[r2SCAN meta-GGA] wurtzite AlAs (P63mc): cell volume per atom = 23.0 Å3/atom; vs experimental value: AlAs (F-43m): volume 22.67 Å³/atom (diffraction)
[SevenNet-0 (machine-learned potential)] HfCo2PtSi4 (#6): cell volume per atom = 13.9 Å3/atom
[DFT (PBE)] Cs3Na2Cl5 (P4/mmm): cell volume per atom = 30.9 Å3/atom
[SevenNet-l3i5 (machine-learned potential)] Zr6NiTe2 (#189), -1.6% biaxial strain in the (10-10) plane: cell volume per atom = 21.1 Å3/atom
[SevenNet-l3i5+D3(BJ) (machine-learned potential)] NaLiTa2S6 (#155): softest optical mode frequency at q = 0 (negative if unstable) = -111.0 cm^-1
[rigid-ion Morse (force field)] ZrTiO4 (#31), -1.5% biaxial strain in the (001) plane: ΔE vs. the undeformed cell = 5.774 meV per atom, ⟨σ∥⟩ (tension positive) = -5.352 GPa
[DFT (PBE)] ScCo6Sn4Ge2 (#191): largest single-site spin moment (m_max) = 0.000 μ_B
[DFT-LDA] NaTiSSe (#25): magnetization M = 0.19 Bohr magnetons per atom